Task: estimate the HSE06@PBE result for a 2D form of trigonal InGaSe2 [P3m1] (layer count 1).
Answer: calculated direct band gap 2.428 eV

Task: estimate the GGA-PBE result for a (110) slab of cubic rubidium fluorosilicate [Fm-3m] (6.1 Å thick film).
Answer: calculated direct band gap 6.411 eV

Q: What does GGA-PBE give for the (010) surface of Cd3ZnO4 [C2/m] (6.6 Å film) (remark: doubtful: the gap is so narrow that the bands may be crossed or inverted)?
A: The calculated direct band gap is 0.068 eV.
In the lab, bulk Cd3ZnO4 (alloy, Fm-3m) shows an optical gap of 2.8 eV.

Q: What does HSE give for hexagonal La2O3 [P-3m1]?
A: The calculated direct band gap is 5.494 eV.
Measurements on La2O3 (C-form, Ia-3) find an optical gap of 5.6 eV (film, onset of strong absorption, UV absorption edge).

Task: estimate the HSE06@PBE result for a (001) slab of orthorhombic cesium triiodide [Pnma] (5.2 Å thick film).
Answer: calculated direct band gap 3.023 eV
When bulk CsI3 (Pnma) is measured, the band gap is 1.79 eV (single crystal).

Q: What does r²SCAN give for a (010) slab of monoclinic In3Ga3Sb2As4 [Cm] (12.8 Å thick film)?
A: The calculated direct band gap is 0.786 eV.

Q: What does GGA-PBEsol give for a (010) slab of orthorhombic YSc3InN5 [Imm2] (4.6 Å thick film)?
A: The calculated direct band gap is 0.997 eV.

Task: estimate the PBE0@PBE result for a (11-20) slab of rhombohedral PbSnSeTe [R3m] (8.9 Å thick film).
Answer: calculated direct band gap 1.963 eV

Task: estimate the GGA-PBEsol result for the (010) surface of M'-YTaO4 [P2/c] (16.3 Å film).
Answer: calculated direct band gap 4.170 eV
Experiment gives bulk YTaO4 (C2/c) an optical gap of 5.0 eV (single crystal, absorption edge from Tauc plots of polarized transmittance).

Q: What does HSE06@PBE give for a (100) slab of orthorhombic B3N2P [Imm2] (5.5 Å thick film)?
A: The calculated direct band gap is 3.014 eV.

Task: estimate the HSE06@PBE result for a (11-20) slab of trigonal MgZnTe2 [P3m1] (8.9 Å thick film).
Answer: calculated direct band gap 2.974 eV

Q: What does AM05 give for a (100) slab of low cristobalite (silicon dioxide) (10.1 Å thick film)?
A: The calculated direct band gap is 2.340 eV.
Measurements on bulk SiO2 (P42/mnm) find an optical gap of 8.75 eV (single crystal, 290 K, optical absorption threshold).